Simulation summary

HSE12 run on InAl₂As₃ (space group No. 44), -2.4% biaxial strain in the (001) plane finished: calculated band gap = 2.08 eV
N12 run on B₂Al₄P₅As (space group No. 156) finished: calculated band gap = 0.64 eV
DD-PBE0 run on InAl₂P₃ (space group No. 119), -1% biaxial strain in the (001) plane finished: calculated band gap = 2.07 eV
TASK run on N (space group No. 15), -1% uniaxial strain along [001] finished: calculated band gap = 8.59 eV; vs experiment: N2 (Pa-3): optical gap = 8.5 eV (film, 6 K, VUV absorption)
HSE06 run on Sc₂AlN₃ (space group No. 12) finished: calculated band gap = 1.39 eV
WC run on MgZnO₂ (space group No. 115), +1% uniaxial strain along [001] finished: calculated band gap = 1.89 eV; vs experiment: Mg0.5Zn0.5O (alloy): band gap = 4.5 eV (film, metastable solid solution)
HSE06 run on KCN (space group No. 9) (remark: doubtful: the cell isn't fully relaxed) finished: calculated band gap = 7.23 eV
HSE06 run on Hg5Se3Te2 (space group R3m), on the lattice of Cd5Se3Te2 finished: calculated band gap = 0.00 eV
HSE06+D3 run on Hg₂Te₂SeS₃ (space group No. 8) finished: calculated band gap = 1.21 eV
PBE0-1/3 run on GaGeTe (space group No. 12), +2.25% uniaxial strain along [100], other dimensions held finished: calculated band gap = 1.51 eV
r2SCAN+D3(BJ)-ATM+SOC run on PtSSe (space group No. 12), +1.2% biaxial strain in the (100) plane finished: calculated band gap = 0.85 eV
PBEsol+DMFT run on CaRu₂S₂O₄ (space group No. 5) finished: calculated band gap = 0.00 eV
MS-B86bl run on Nb₂AlN (space group No. 166) finished: calculated band gap = 0.00 eV
r2SCAN run on CoPtSe4 (space group P2/m), -3% uniaxial strain along [010] finished: calculated band gap = 0.00 eV
MS0 run on Zn₂PCl₂ (space group No. 12), on the lattice of Hg2PCl2 finished: calculated band gap = 2.37 eV
HSE12 run on Hf2MnRu (space group Fm-3m), on the lattice of Ta2MnRu finished: calculated band gap = 0.00 eV
HSE06 run on BePbS2 (space group Pmc21) finished: calculated band gap = 1.86 eV
BLYP run on La2Rh (space group Pnnm) finished: calculated band gap = 0.00 eV
HSE06 run on NaBHfO4 (space group I-4), on the lattice of NaBTiO4 finished: calculated band gap = 6.20 eV
rSCAN run on Pd (space group Fm-3m), +2.4% uniaxial strain along [110] finished: calculated band gap = 0.00 eV; vs experiment: unstrained Pd (Fm-3m): band gap = 0 eV (a metal, no gap)
HSE06 run on Sr₂CaB₂O₆ (space group No. 12) finished: calculated band gap = 5.60 eV
HSE06 run on Al5P2AsSb2 (space group I-4m2) finished: calculated band gap = 1.41 eV
HSE06+D3(BJ) run on Nb2SO3 (space group Pm) (remark: doubtful) finished: calculated band gap = 0.51 eV
BLYP run on Ga₇P₂As₃Sb₂ (space group No. 160) finished: calculated band gap = 0.00 eV
HSE06 run on Ag2In2Se3Te (space group C2) finished: calculated band gap = 0.94 eV
SCAN+rVV10 run on Cd₂In₂O₅ (space group No. 160) finished: calculated band gap = 0.49 eV
HISS+SOC run on TiZrSnSe₆ (space group No. 146) finished: calculated band gap = 0.66 eV
HLE16 run on Cu2GeSSe2 (space group Cmc21), +2.4% biaxial strain in the (010) plane finished: calculated band gap = 0.41 eV
HSE06 run on Sr₂InSbO₆ (space group No. 12) finished: calculated band gap = 3.56 eV; vs experiment: Sr2InSbO6 (P21/c): optical gap = 4.0 eV (roughly, leaving aside a weak absorption at lower energies, at room temperature, by diffuse reflectance, on a powder)
r2SCAN run on HfZr2Cu (space group P4/mmm), +1.6% biaxial strain in the (001) plane finished: calculated band gap = 0.00 eV
SG4 run on RuB (space group P-6m2), -2% biaxial strain in the (10-10) plane finished: calculated band gap = 0.00 eV
HSEsol+SOC run on LiLuRuH₆ (space group No. 216) finished: calculated band gap = 3.98 eV